rock-salt lead selenide in Fm3̄m, cubic by HSE06 hybrid DFT => computed widest gap in the density of states around E_F 0.690 eV, computed energy of the lowest unoccupied state relative to the highest occupied state 0.690 eV; vs lab value: band gap 0.26 eV (295 K, optical absorption edge)
tetragonal Fe₂La₃N₃P₂(100) surface in I4/mmm, tetragonal, 5.6 Å thin film by HSE06 hybrid DFT => computed band-gap energy 0.0 eV
trigonal CrSrLiF₆ in P312, trigonal by r2SCAN meta-GGA => maximum spin magnetic moment on a single atom 2.849 Bohr magnetons
rhombohedral YCaAsS in R3m, rhombohedral by DFT (PBEsol) => atomic volume 23 Å^3/atom